Compound  Symmetry  Case  experimental value  Method  Result
skutterudite CoSb$_3$  -  -  volume 23.05 Å³/atom (diffraction)  vdW-DF3-opt2  V/N 23.3 Å³ per atom
In$_6$S$_7$  P2$_1$/m, monoclinic  -  volume 22.86 Å³/atom (diffraction)  DFT-PBEsol  V/N 22.6 Å³ per atom
Yb$_2$CdS$_4$  Fd$\bar{3}$m, cubic  -  optical gap 2.5 eV (spinel, approximate, optical absorption)  HSE06+D3  calculated bandgap energy 2.09 eV
BiTaO$_4$  Pnna, orthorhombic  at the r²SCAN equilibrium geometry  BiTaO4 (phase not stated): band gap 2.6 eV  DD-RSH-CAM with spin-orbit coupling  calculated bandgap energy 4.96 eV
TbN  Fm-3m  -  bulk modulus 176 GPa (high-pressure X-ray powder diffraction to 43 GPa)  BLYP  bulk modulus B 149 GPa
MnP-type CrAs  -  -  -  r2SCAN+D4  bulk modulus B 107 GPa
Cs2AgSbCl6 double perovskite  Fm-3m  -  a = 10.713 Å (powder X-ray diffraction)  HSEsol  cell length a 10.595 Å
cotunnite-type SnCl$_2$  -  -  band gap 3.9 eV (300 K, diffuse reflectance)  HSE06, corrected for spin-orbit coupling  calculated min. direct gap 4.00 eV